When HgTe (F-43m) is measured, the volume is 33.85 Å³/atom (diffraction). According to r²SCAN, cubic HgTe in No. 220 has a V/N of 34.3 Å³ per atom. At the r²SCAN level, orthorhombic BO3Pr shows a V/N of 12.0 Å³ per atom. In the lab, Li2O3Ti (C2/c) shows a volume of 8.86 Å³/atom (diffraction). At the r²SCAN level, orthorhombic Li2O3Ti in No. 70 shows a V/N of 8.8 Å³ per atom. According to r²SCAN, rhombohedral C6Ca4LiN3 in No. 160 has a V/N of 13.1 Å³ per atom. At the r2SCAN+rVV10 level, hexagonal KNbSe6W2 in No. 189 shows a V/N of 25.0 Å³ per atom. According to GGA-PBE, Mg10Ge2Sb2Te3 in C2 has a V/N of 29.0 Å³ per atom. According to r2SCAN+U, tetragonal NaO4VY in No. 129 has a V/N of 12.4 Å³ per atom. According to r²SCAN, rhombohedral Cu4Zn3 in No. 166 has a V/N of 12.4 Å³ per atom. Measurements on B2O4Sr (Pbcn) find a volume of 12.26 Å³/atom (293 K, diffraction). According to GGA-PBE, monoclinic B2O4Sr in No. 15 has a V/N of 12.8 Å³ per atom. In experiments on Mg3Rh (P63cm), the volume is 18.62 Å³/atom (diffraction). At the r²SCAN level, orthorhombic Mg3Rh in No. 63 shows a V/N of 18.5 Å³ per atom. As measured, Li2Se3Sn (Cc) has a volume of 25.08 Å³/atom (173 K, diffraction). According to r²SCAN, monoclinic Li2Se3Sn in No. 9 has a V/N of 25.7 Å³ per atom. At the GGA-PBE level, tetragonal Ge2Ni2Sm in No. 139 shows a V/N of 16.7 Å³ per atom. Experiment gives InSb (F-43m) a volume of 33.98 Å³/atom (diffraction). At the r2SCAN+rVV10 level, beta-Sn-type InSb shows a V/N of 27.1 Å³ per atom. In the lab, CaH2 (Pnma) shows a volume of 11.98 Å³/atom (diffraction). According to r2SCAN+rVV10, cotunnite-type CaH2 in Pnma has a V/N of 11.7 Å³ per atom. At the optB86b-vdW level, trigonal AgTe2Ti in No. 164 shows a V/N of 24.2 Å³ per atom. According to r2SCAN+rVV10, trigonal HgMg4S5 in No. 164 has a V/N of 18.9 Å³ per atom.